Computed values

simple cubic polonium
functional: r²SCAN+rVV10
cell volume per atom: 36.5 Å3/atom
experiment: volume 37.43 Å³/atom (283 K, diffraction)

L10 NiZn
functional: PBE
cell volume per atom: 12.1 Å3/atom
experiment: volume 12.19 Å³/atom (diffraction)

CsHf2N3 (P-3m1)
functional: r²SCAN+rVV10
cell volume per atom: 15.1 Å3/atom

Ti3Nb2Sn3 (P63/mcm)
functional: r2SCAN
cell volume per atom: 19.7 Å3/atom

bismuth arsenide (R3m)
functional: r²SCAN+rVV10
cell volume per atom: 27.8 Å3/atom

Ir2ZnB2 (I4/mmm)
functional: r2SCAN
cell volume per atom: 11.6 Å3/atom
experiment: volume 11.08 Å³/atom (diffraction)

Na2CaCl4 (Pbam)
functional: r²SCAN+rVV10
cell volume per atom: 24.2 Å3/atom

Ba2Pd2H (Amm2)
functional: PBEsol
cell volume per atom: 22.9 Å3/atom

YCuTe2 (R-3m)
functional: r2SCAN
cell volume per atom: 26.7 Å3/atom

ThIrSb (F-43m)
functional: r²SCAN+D4
cell volume per atom: 25.2 Å3/atom

LaCoSb2 (P4/nmm)
functional: r²SCAN+rVV10
cell volume per atom: 24.4 Å3/atom

cubic SrVO3 (Pm-3m)
functional: r2SCAN
cell volume per atom: 11.3 Å3/atom
experiment: volume 11.32 Å³/atom (diffraction)